At the optB88-vdW level, an ultrathin sheet of HfZr₃S₂Se₄Te₂ shows an E_vac − E_VBM of 5.31 eV.
According to MACE-MPA-0 (machine-learned potential), boron-site zinc in a sheet of BN (in-plane ε$_{xx}$ = ε$_{yy}$ = +1.6%, 1/16 substitution) has a substitution energy of 3.74 eV.
At the LDA+U level, Al₂TaVO₈ (I4̄) shows a CBM effective mass of 2.67 mₑ.
At the GGA-PBE level, a Na-for-Ag substitution (NaAg) in B1 silver chloride (1 in every 16 substituted) shows a calculated widest band gap in the vicinity of the Fermi level of 1.008 eV and a calculated gap between the highest occupied and lowest unoccupied levels of 1.008 eV. Measurements on undoped AgCl (rock-salt, Fm-3m) find a band gap of 3.2 eV (300 K, indirect).
According to GGA-PBEsol, a (1 1 1)-oriented palladium surface (film thickness 6.8 Å) has an E_vac − E_F of 5.35 eV. As measured, the (111) surface of Pd (Fm-3m) has a work function of 5.55 eV ((111) face).
At the GGA-PBE level, a (112̄0)-oriented sodium niobate surface (R3c) (film thickness 5.4 Å) shows a conduction band minimum below the vacuum level of 2.13 eV.
According to GGA-PBEsol, a (112̄0)-oriented ζ-Nb₄C₃ surface (film thickness 7.8 Å) has an E_vac − E_F of 3.69 eV.
At the r2SCAN+D3(BJ) level, an ultrathin sheet of arsenic (Cmce) (5L) shows an energy of cleavage of 0.49 J/m2.
At the GGA-PBEsol level, a (101̄0)-oriented wurtzite cadmium telluride surface (P6₃mc) (film thickness 4.0 Å) shows an E_vac − E_VBM of 5.39 eV. Experiment gives CdTe (phase not stated) an ionisation energy of 5.78 eV (photothreshold).
At the rev-vdW-DF2 level, the (110) surface of Pb2TeS (P4/mmm) (6.3 Å film) shows a conduction band minimum below the vacuum level of 3.67 eV.
According to optB88-vdW, V₂MnFe (P4/mmm) has a net spin moment of 0.13 μB/atom.
According to GGA-PBEsol, a (0 1 0)-oriented Fe₂GeSi surface (Pmn2₁) (film thickness 5.5 Å) has a surface energy per unit area of 2.16 J/m2.
According to SCAN, Si₂GeO₆ (C222) has a calculated energy band gap of 5.23 eV.
At the GGA-PBEsol level, a C-for-N substitution (CN) (site 4 of 4) in MgZnSi₂N₄ (Pc) (1 in every 16 substituted) shows a total spin magnetic moment of the cell of 1 μB and a largest local spin magnetic moment μ_spin of 0.328 μB.
According to HSE06@PBE, an ultrathin sheet of WSSe (P3̄m1) (4L) has a conduction band minimum below the vacuum level of 3.31 eV.
According to GGA-PBE, a neutral C-on-Ge antisite (CGe) in Si₂CGe (R3m) (simulation box of 28 atoms) has an average nearest-neighbor outward relaxation at the defect site of -0.397 Å and a greatest distance moved by any host atom of 0.417 Å.
At the GGA-PBE level, a (101̄0)-oriented delafossite CuRhO₂ surface (R3̄m) (film thickness 4.5 Å) shows an E_vac − E_F of 5.57 eV.
According to GGA-PBE, a (112̄0)-oriented TaNbCN surface (R3m) (film thickness 9.4 Å) has an E_vac − E_F of 3.95 eV.
At the r2SCAN meta-GGA level, rh-indium(III) oxide shows a formation energy per atom of -1.86 eV atom⁻¹. In experiments on it, the formation enthalpy is -925.92 kJ/mol, or -1.9193 eV/atom (α, 298 K).
At the GGA-PBE level, C substituting for As (site 2 of 6) in InAl3Ga2As6 (P3m1) (16.7% C) shows a calculated widest band gap in the vicinity of the Fermi level of 0.624 eV and a calculated gap between the highest occupied and lowest unoccupied levels of 0.000 eV.
At the LAK level, In₄BrClI₂ (Cm) (remark: doubtful: it includes the strain energy of another functional's geometry) shows an alloy formation enthalpy from the C2/m parent compounds In₂ClI and In₂BrI of 1.688 meV atom⁻¹.
According to r2SCAN meta-GGA, an Al-for-Ge substitution (AlGe) in SnGeCSi₅ (P1) (1 in every 4 substituted) has a mean density of states in a window of roughly ±0.4 eV centred on E_F of 0.110 states/eV per atom.
According to PBE+D3(BJ), SnPt₂Se₆ (R3̄) has an a of 6.588 Å and a c of 15.50 Å.
At the GGA-PBEsol level, Ba₂F₂ICl (P4mm) shows a mean atomic volume of 26.4 Å^3/atom.